Calculated properties

[DFT (PBEsol)] HfZrCSe (space group R3m), -1.2% biaxial strain in the (0001) plane: energy relative to the unstrained cell = 4.661 meV/atom, mean in-plane stress, positive in tension = -3.873 GPa
[PET-OMat-S (machine-learned potential)] ordered Cd₀.₂₅Zn₀.₇₅S₀.₆₂₅Se₀.₃₇₅ (space group No. 156): formation energy = -0.71 eV/atom
[PBE+U] Ag₄CrSnO₆ (space group No. 182): largest spin moment on one atom = 2.950 μB
[rev-vdW-DF2] ZrPdSe₄ (space group No. 10): computed band gap = 0.00 eV
[DFT (LDA)] ordered LiTa₀.₅Nb₀.₅O₃ (space group No. 83), at 6 GPa: computed smallest direct gap = 2.241 eV
[DFT (LDA)] Ga2Al2N3P (space group Pm): computed band gap = 0.00 eV
[DFT (LDA)] Al2SbBi (space group P4mm): density of states within about 0.2 eV of the Fermi level = 0.198 states/eV per atom
[DFT (PBEsol)] Nb2Mo2CN3 (space group P2/m), -2% uniaxial strain along [010]: volume = 10.1 Å³/atom
[WC] Hf3Ti2Ge3 (space group P63/mcm): density of states within about 0.4 eV of the Fermi level = 0.554 states/eV per atom
[DFT (LDA)] Ba₂F₂ClI (space group No. 99), +0.5% uniaxial strain along [110]: energy relative to the unstrained cell = 0.126 meV/atom, uniaxial stress, positive in tension = 0.271 GPa
[DFT (PBEsol)] TaRhCo₂ (space group No. 123): bulk modulus = 279 GPa
[LDA+SOC] B₂NP (space group No. 187): volume = 11.8 Å³/atom
[DFT (r2SCAN)] AgBr (space group F-43m): computed band gap = 1.49 eV [experiment: AgBr (Fm-3m): band gap 2.69 eV]
[DFT (PBEsol)] Ag6CS (space group P-6m2), on the lattice of Na6CS: density of states within about 0.2 eV of the Fermi level = 0.323 states/eV per atom
[DFT (PBE)] Ga5AlN5As (space group Cm): density of states within about 0.4 eV of the Fermi level = 0.051 states/eV per atom
[DFT (LDA)] B2 ruthenium monosilicide: volume = 12.2 Å³/atom
[r2SCAN+rVV10] Sn2SiC (space group R3m), at 4 GPa: density of states within about 0.2 eV of the Fermi level = 0.377 states/eV per atom, mean Fermi velocity = 7.846 10⁵ m/s
[DFT (PBEsol)] La₈N₄O₃Se₃ (space group No. 6): electron effective mass = 0.85 m_e
[DFT (PBE)] Sc₃NiBC₃ (space group No. 8): density of states within about 0.2 eV of the Fermi level = 0.392 states/eV per atom
[PET-OMAD-S (machine-learned potential)] ScRh₆C₂S₂ (space group No. 6): volume = 13.1 Å³/atom
[DFT (PBEsol)] ordered Ge₀.₅SiSn₀.₅C (space group No. 44): density of states within about 0.2 eV of the Fermi level = 0.246 states/eV per atom
[DFT (PBE)] ordered Ba₀.₅Sr₀.₅HfO₃ (space group No. 123), +1.5% biaxial strain in the (110) plane: computed smallest direct gap = 3.896 eV
[MACE-MPA-0 (machine-learned potential)] ordered PbHf₀.₅Ti₀.₅O₃ (space group No. 123), at 10 GPa: volume = 12.8 Å³/atom
[DFT (PBE)] LiBiO₃ (lithium bismuthate) (space group No. 167): computed band gap = 0.69 eV [experiment: LiBiO3 (Pccn): optical gap 1.8 eV (diffuse reflectance)]
[DFT (r2SCAN)] LaAlO3 (space group Imma) (remark: doubtful: it includes the strain energy of another functional's geometry): formation energy = -3.69 eV/atom [experiment: LaAlO3 (perovskite, R-3c): formation enthalpy -1801.6 kJ/mol (298 K)]
[DFT (PBE)] La₃InC (space group No. 221): formation energy = -0.35 eV/atom
[DFT (LDA)] GaP (gallium phosphide) (space group No. 194), at 1.5 GPa: volume = 21.6 Å³/atom [experiment: GaP (F-43m) at ambient pressure: volume 20.24 Å³/atom (diffraction)]
[rev-vdW-DF2] SnGe3Se4 (space group Pm), +1% uniaxial strain along [100] (remark: doubtful): electron effective mass = 0.32 m_e
[SevenNet-l3i5 (machine-learned potential)] MoGeSi (space group P4/mmm) (remark: without LO-TO splitting): highest zone-center phonon = 412 cm-1
[DFT (PBE)] ScBN₂ (space group No. 156): formation energy = -0.70 eV/atom
[hybrid DFT (HSE06)] Pb2ZrTiO6 (space group Pmm2): computed band gap = 3.46 eV
[DFT (r2SCAN)] MoF₃ (molybdenum trifluoride) (space group No. 167): largest spin moment on one atom = 2.458 μB [experiment: ordered moment 3 μB (rhombohedral VF3 type, for Mo, approximate, neutron diffraction)]